Computed values

Q: What does PBEsol give for Nb$_{5}$Al$_{2}$C$_{3}$ [R-3m] (+1.5% biaxial strain in the (0001) plane)?
A: The unit cell dimension a is 3.139 angstrom, the unit-cell edge length c is 48.79 angstrom, the density is 6.633 g/cm^3, the average nearest-neighbor distance ⟨d$_{NN}$⟩ is 2.316 angstrom, the d$_{min}$(C–first shell) is 2.170 angstrom and the longest C bond length in the first coordination shell is 2.235 angstrom.

Q: What does PBE give for ZrMnP [Pnma]?
A: The unit cell dimension a is 6.438 angstrom, the cell length b is 3.633 angstrom and the unit-cell edge length c is 7.512 angstrom.
Measurements on it find a = 6.45, b = 3.64 Å (single crystal, single-crystal X-ray analysis, on the paper's own axes).

Task: estimate the PBE result for LaScSi$_{2}$O$_{7}$ [C2] (-3% biaxial strain in the (001) plane).
Answer: unit cell dimension a 6.763 angstrom, cell length b 8.627 angstrom, unit-cell edge length c 4.861 angstrom, density 4.180 g/cm^3, average nearest-neighbor distance ⟨d$_{NN}$⟩ 1.738 angstrom and d$_{min}$(Sc–first shell) 2.051 angstrom

Task: estimate the PBE+D3(BJ) result for TiReS$_{4}$ [P-6m2] (at 2 GPa).
Answer: unit cell dimension a 3.229 angstrom, unit-cell edge length c 11.29 angstrom, density 5.901 g/cm^3, average nearest-neighbor distance ⟨d$_{NN}$⟩ 2.395 angstrom and mean Ti-site bond distance (CN = 6) 2.403 angstrom

Task: estimate the PBEsol result for MgAgN [Pnma] (+0.8% uniaxial strain along [100]).
Answer: unit cell dimension a 7.660 angstrom, cell length b 3.553 angstrom, unit-cell edge length c 5.701 angstrom, density 6.258 g/cm^3, average nearest-neighbor distance ⟨d$_{NN}$⟩ 2.248 angstrom and d$_{min}$(Mg–first shell) 2.215 angstrom

Q: What does r2SCAN give for HfTiN [Pmn2$_{1}$] (-0.8% uniaxial strain along [010])?
A: The unit cell dimension a is 3.143 angstrom, the cell length b is 5.145 angstrom, the unit-cell edge length c is 5.120 angstrom, the density is 9.642 g/cm^3, the average nearest-neighbor distance ⟨d$_{NN}$⟩ is 2.135 angstrom and the d$_{min}$(N–first shell) is 2.101 angstrom.

Task: estimate the PBEsol result for RuW$_{2}$NbO$_{8}$ [Cmmm].
Answer: unit cell dimension a 6.858 angstrom, cell length b 6.908 angstrom, unit-cell edge length c 5.587 angstrom, density 8.654 g/cm^3, average nearest-neighbor distance ⟨d$_{NN}$⟩ 1.974 angstrom and d$_{min}$(Ru–first shell) 1.945 angstrom

Task: estimate the LDA result for In2AlAs2Sb [Imm2].
Answer: unit cell dimension a 4.273 angstrom, cell length b 4.299 angstrom, unit-cell edge length c 18.13 angstrom, density 5.269 g/cm^3, average nearest-neighbor distance ⟨d$_{NN}$⟩ 2.579 angstrom and d$_{min}$(As–first shell) 2.499 angstrom